Simulation summary

1. Au1 Cs2 H6 Sc1 [Cm, No. 8]: DFT (PBEsol) volume 21.5 Å³/atom
2. IrCoNi2Si2 [P4mm]: DFT-LDA volume 11.4 Å³/atom
3. P1 Se4 Y1 [P-1, No. 2], at 0.5 GPa: rVV10 volume 26.7 Å³/atom
4. zinc-blende InN, +1% uniaxial strain along [110]: SOGGA11 volume 15.8 Å³/atom; vs expt.: unstrained InN (P63mc): volume 15.39 Å³/atom (diffraction)